Crystal & Space group & Case & expt. & Method & Theoretical bandgap [eV] \\
\hline
In4NP2As & Pm & - & - & r2SCAN meta-GGA & 0.00 \\
SrBiO3 & C2/m & - & - & DFT (PBEsol) & 0.28 \\
1T-HfSe$_2$ & - & - & band gap = 1.13 eV & B1WC & 1.23 \\
α-WCl$_6$ & - & [1$\bar{1}$00]–[11$\bar{2}$0] shear strain: +6.75% & - & HSE06+D3 & 2.72 \\
Mo5Ni2 & C2/m & at 9 GPa & - & vdW-DF-cx & 0.00 \\
β-Mn2V2O7 & C2/m & -2.4% biaxial strain in the (001) plane, other dimensions held & unstrained Mn2V2O7 (beta, monoclinic thortveitite-like, C2/m): band gap = 1.75 eV (powder, UV-vis diffuse reflectance) & r2SCAN meta-GGA & 0.17 \\
C6H4ClNO2 & P1 & at 2 GPa & - & HSE06+D3(BJ) & 3.97 \\
Al2Se3 & Pna21 & at 1.5 GPa & Al2Se3 (wurtzite, P63mc) at ambient pressure: band gap = 3.1 eV (298 K) & HSE06 hybrid DFT & 1.85 \\